DFT results

## Br1 Cl2 Cu2 Hg1 I1 (P1), +1.6% biaxial strain in the (001) plane
GFN1-xTB (tight binding) results
volume: 28.7 Å3/atom

## C1 Si4 Sn1 (Imm2)
PET-OMat-S (machine-learned potential) results
frequency of the lowest Γ-point optical mode (negative values denote imaginary frequencies): 95.35 cm⁻¹

## As1 Ca1 Cl1 Mg1 (R-3m), at 6 GPa
HSE06+BSE results
E_b (lowest direct exciton): 0.391 eV
refractive index n at 589 nm with electron-hole interaction: 2.658

## Ag1 Hf2 Pd1 (P4/mmm)
MACE-MPA-0 (machine-learned potential) results
G_VRH: 25.49 GPa
Hill Young's modulus E_H: 71.59 GPa
C11: 142.6 GPa
C12: 104.3 GPa
C13: 124.8 GPa
C33: 142.8 GPa

## GaNbO4 (F-43m)
WC results
frequency of the lowest Γ-point optical mode (negative values denote imaginary frequencies): -43.36 cm⁻¹

## KRb2YI6 (R-3)
r2SCAN results
volume: 49.2 Å3/atom

## SnZr3 (I4/mmm)
PBEsol results
remark: without LO-TO splitting
top zone-centre optical mode: 200 cm⁻¹

## Au3 B1 La1 (Pm-3m)
HSE06 results
electronic density of states near the Fermi level (within about 0.2 eV): 0.374 states/eV per atom
G_VRH: 17.22 GPa
Hill Young's modulus E_H: 49.29 GPa
C11: 179.9 GPa
C12: 88.29 GPa
C44: 7.68 GPa

## I2 Na1 O6 Rb1 (Pm)
r2SCAN results
electron effective mass: 0.49 m_0

## L10 VPt, +1% uniaxial strain along [001]
HSE06 results
frequency of the lowest Γ-point optical mode (negative values denote imaginary frequencies): 170.4 cm⁻¹

## Se3 Te1 W1 Zr1 (P3m1), at 4 GPa
rVV10 results
electronic density of states near the Fermi level (within about 0.2 eV): 0.568 states/eV per atom

## ZnSnAs2 (P-4m2)
r2SCAN results
volume: 25.3 Å3/atom
lab value: ZnSnAs2 (I-42d): volume = 25.04 Å³/atom (diffraction)

## O1 Po1 Sr2 (P4/nmm)
DD-RSH-CAM results
calculated direct gap E_g,dir: 3.095 eV

## Al2SeSCl2 (P-1)
HSE06+D3 results
remark: without LO-TO splitting
top zone-centre optical mode: 577 cm⁻¹

## B2 Fe1 In1 O6 (R-3)
r2SCAN results
remark: not the ground state
heat of formation: -2.19 eV atom⁻¹

## C1 Ge3 Si2 (P3m1)
GFN1-xTB (tight binding) results
volume: 19.9 Å3/atom

## Y2IrRh (Fm-3m)
PBEsol+DMFT results
long-time d-shell moment in the paramagnet (maximum over sites): 0.072 μ_B
maximum equal-time d-shell moment: 1.182 μ_B
quasiparticle mass enhancement factor m*/m_b: 1.077

## Au3 V1 (P4/mmm)
PBEsol results
remark: not the ground state; doubtful; without LO-TO splitting
top zone-centre optical mode: 248 cm⁻¹

## CdB2SiO6 (R-3), on the lattice of CdB2GeO6
PBEsol results
calculated electronic band gap: 3.66 eV

## Li1 Lu1 S2 (R-3m)
r2SCAN results
hole eff. mass (directional harmonic avg.): 0.892 m_0

## elemental chlorine (Cl) (Cmce), at 8 GPa
HSE06+D3 results
longest Cl–X distance (X = first-shell neighbor): 1.966 Å
volume strain ε_V: -36.14 %

## Al2 Ga1 Ir6 Zn3 (Immm)
r2SCAN results
calculated density: 15.10 g/cm³
mean nearest-neighbour distance: 2.590 Å
a-axis length: 4.240 Å
lattice constant b: 6.006 Å
c-axis lattice parameter: 12.72 Å
average distance between Ga and its 8 nearest neighbours: 2.598 Å

## lanthanum diselenide (LaSe2) (Immm), +0.75% biaxial strain in the (010) plane
r2SCAN0+SOC results
calculated electronic band gap: 2.74 eV
lab value: LaSe2 (P21/c): band gap = 1.06 eV (film, optical transmission)

## Cd3 Mg2 S5 (R-3m)
PBEsol results
volume: 18.8 Å3/atom

## As1 La1 O3 (R3m)
PBEsol results
static ε_r: 8.4

## Ag1 Ba1 Lu1 Se3 (Cmcm)
WC results
calculated direct gap E_g,dir: 1.535 eV

## Cd4 Hg2 S4 Se1 Te1 (P1), +3% biaxial strain in the (001) plane
PBEsol results
frequency of the lowest Γ-point optical mode (negative values denote imaginary frequencies): 28.65 cm⁻¹

## B1 Hg2 Li1 Se4 (I-4)
PBE0 results
remark: without LO-TO splitting
top zone-centre optical mode: 586 cm⁻¹

## Co1 Nb2 Ni3 Si4 (C222)
r2SCAN results
heat of formation: -0.58 eV atom⁻¹

## B2 CoGa (Pm-3m), at 3 GPa
PBEsol results
C44: 130.7 GPa
Hill-averaged Poisson ratio: 0.336
longitudinal sound velocity v_l (polycrystalline): 5.838 km s⁻¹
aggregate shear-wave velocity V_S: 2.904 km s⁻¹
Debye temperature from elastic constants: 432.5 K

## As2 Cd1 Cu1 Hg1 O8 (P1)
B3LYP results
calculated electronic band gap: 3.09 eV

## Cd2 Hg2 S3 Se1 (Amm2)
PBEsol results
G_VRH: 15.85 GPa
Hill Young's modulus E_H: 43.58 GPa
Hill-averaged Poisson ratio: 0.375
longitudinal sound velocity v_l (polycrystalline): 3.510 km s⁻¹
aggregate shear-wave velocity V_S: 1.570 km s⁻¹
Debye temperature from elastic constants: 178.3 K